PET-OMat-S (machine-learned potential) gives tetragonal Ni2CuMgC in P4/mmm (remark: without LO-TO splitting) a highest Γ-point phonon frequency of 604 1/cm.
r²SCAN+D3(BJ) predicts that rhombohedral In3Te4 in R-3m (+1.5% strain along [1-100], no Poisson relaxation) (remark: without LO-TO splitting) has a highest Γ-point phonon frequency of 156 1/cm.
r²SCAN predicts that orthorhombic Cu2Ca in Imma (remark: without LO-TO splitting) has a highest Γ-point phonon frequency of 216 1/cm.
r²SCAN predicts that trigonal In6As5N in P31m ((10-10) plane strained biaxially by +1%) (remark: without LO-TO splitting) has a highest Γ-point phonon frequency of 472 1/cm.
LDA gives cubic Co2TiSi in Fm-3m (remark: without LO-TO splitting) a highest Γ-point phonon frequency of 334 1/cm.
GGA-PBEsol predicts that orthorhombic GaBiO3 in Pcca ((010) plane strained biaxially by +0.75%) (remark: without LO-TO splitting) has a highest Γ-point phonon frequency of 701 1/cm.
r²SCAN predicts that cubic LaMg3 in Pm-3m (remark: without LO-TO splitting) has a highest Γ-point phonon frequency of 199 1/cm.
SevenNet-l3i5 (machine-learned potential) gives tetragonal ZnFe2Ti3 in P4/mmm (under 2.5 GPa) (remark: without LO-TO splitting) a highest Γ-point phonon frequency of 292 1/cm.
r²SCAN gives InTaO4 in I41md (remark: without LO-TO splitting) a highest Γ-point phonon frequency of 835 1/cm. In experiments on InTaO4 (P2/c), the highest zone-centre phonon is 829 cm⁻¹ (powder, Raman scattering).
GGA-PBEsol predicts that tetragonal cadmium gallate in P-42m (remark: without LO-TO splitting) has a highest Γ-point phonon frequency of 661 1/cm.
MACE-MPA-0 (machine-learned potential) predicts that monoclinic SnCdCu2STe3 in Cm (under 1.5 GPa) (remark: without LO-TO splitting) has a highest Γ-point phonon frequency of 280 1/cm.
MACE-MPA-0 (machine-learned potential) gives tetragonal CdInIr2 in P4/mmm (remark: without LO-TO splitting) a highest Γ-point phonon frequency of 177 1/cm.